Simulation summary

Q: What does LDA give for CdHg3ZnTe5 [Imm2] (at 2 GPa) (remark: doubtful: the gap is so narrow that the bands may be crossed or inverted)?
A: The calculated smallest valence-to-conduction band gap at the same k-point is 0.042 eV.

Task: estimate the DSH result for InAl2PAs2 [Imm2, no. 44] (at p = 2 GPa).
Answer: calculated smallest valence-to-conduction band gap at the same k-point 2.618 eV

Q: What does r²SCAN+D3(BJ) give for In2AlP2As [P3m1] (+0.5% biaxial strain in the (0001) plane)?
A: The calculated smallest valence-to-conduction band gap at the same k-point is 1.420 eV.

Q: What does BEEF-vdW give for Mg5SSe4 [I4/mmm, no. 139] ((001)-plane biaxial strain: +1.5%)?
A: The calculated smallest valence-to-conduction band gap at the same k-point is 2.053 eV.

Task: estimate the PBE0 result for MgCd4S5 [R3m, no. 160] ((11-20)-plane biaxial strain: -3.6%).
Answer: calculated smallest valence-to-conduction band gap at the same k-point 2.985 eV, strain energy per atom 18.26 meV/atom and average in-plane stress (tensile positive) -3.204 GPa

Q: What does LDA give for GaAl2P2N [Imm2, no. 44]?
A: The calculated smallest valence-to-conduction band gap at the same k-point is 0.763 eV.

Task: estimate the HSE06 result for CsLaTe2 [R3m, no. 160] (+1.2% uniaxial deformation along [11-20]).
Answer: calculated smallest valence-to-conduction band gap at the same k-point 2.843 eV, strain energy per atom 0.656 meV/atom and stress along the uniaxial loading direction (positive for tension) 0.399 GPa

Task: estimate the HSE06+D3 result for C3S2 (carbon subsulfide) [Cmce, no. 64] (at p = 1 GPa).
Answer: calculated smallest valence-to-conduction band gap at the same k-point 2.530 eV

Task: estimate the GW (G0W0@r²SCAN) result for beta-selenium dioxide ((001)-plane biaxial strain: +0.8%).
Answer: calculated smallest valence-to-conduction band gap at the same k-point 5.861 eV

Task: estimate the WC result for Ag2TlInI4 [P2/m] (on the lattice of Na2TlInI4).
Answer: calculated smallest valence-to-conduction band gap at the same k-point 1.703 eV

Task: estimate the DD-r²SCANH result for MgTiRhAl [F-43m, no. 216].
Answer: calculated smallest valence-to-conduction band gap at the same k-point 1.701 eV

Task: estimate the LDA result for Cd5ZnSeS3Te2 [Cm] (-1% biaxial strain in the (010) plane).
Answer: calculated smallest valence-to-conduction band gap at the same k-point 0.307 eV

Task: estimate the HSE06 result for Sr4ZnO5 [I4, no. 79] (at the lattice parameters of Ca4ZnO5).
Answer: calculated smallest valence-to-conduction band gap at the same k-point 4.876 eV

Task: estimate the HISS+SOC result for CsKAu2F8 [Imm2, no. 44] (at the lattice parameters of CsRbAu2F8).
Answer: calculated smallest valence-to-conduction band gap at the same k-point 5.939 eV

Task: estimate the HSE06 result for AcCuOTe [P4/nmm, no. 129] ((001)-plane biaxial strain: +1%).
Answer: calculated smallest valence-to-conduction band gap at the same k-point 2.155 eV

Task: estimate the rVV10 result for Ti2SnS6 [P-3m1].
Answer: calculated smallest valence-to-conduction band gap at the same k-point 0.472 eV

Q: What does HSE06 give for Cd2PdPtH8 [C2/m] (on the lattice of Ca2PdPtH8)?
A: The calculated smallest valence-to-conduction band gap at the same k-point is 2.823 eV.

Q: What does r²SCAN+rVV10 give for Pb5SnS4Se2 [P-3m1, no. 164] ((11-20)-plane biaxial strain: +2.4%)?
A: The calculated smallest valence-to-conduction band gap at the same k-point is 0.431 eV.

Task: estimate the TASK result for CsAcSe2 [P63/mmc, no. 194] (biaxially strained by +1.6% in the (11-20) plane, cell otherwise fixed).
Answer: calculated smallest valence-to-conduction band gap at the same k-point 4.247 eV

Q: What does SCAN0 give for InGa3Sb3As [Pmm2, no. 25] (+1.5% strain along [100], no Poisson relaxation)?
A: The calculated smallest valence-to-conduction band gap at the same k-point is 0.173 eV.

Task: estimate the optB88-vdW result for SrPb2O2I2 [C2/m] (+3% biaxial strain in the (001) plane).
Answer: calculated smallest valence-to-conduction band gap at the same k-point 2.443 eV

Task: estimate the QSGW result for H (hydrogen) [Pa-3, no. 205].
Answer: calculated smallest valence-to-conduction band gap at the same k-point 16.99 eV
Experiment gives H2 (solid, P63/mmc) a band gap of 15.0 eV (solid molecular hydrogen).

Q: What does r2SCAN give for Ga2AlSbAs2 [Cm, no. 8]?
A: The calculated smallest valence-to-conduction band gap at the same k-point is 1.021 eV.

Task: estimate the PBEsol+D3(BJ) result for Lu2Si2O7 (lutetium pyrosilicate) [C2/m, no. 12] ((100)-plane biaxial strain: +3%).
Answer: calculated smallest valence-to-conduction band gap at the same k-point 4.646 eV
In the lab, unstrained Lu2Si2O7 (C2/m) shows an optical gap of 7.15 eV (10 K, exciton peak in synchrotron VUV luminescence excitation).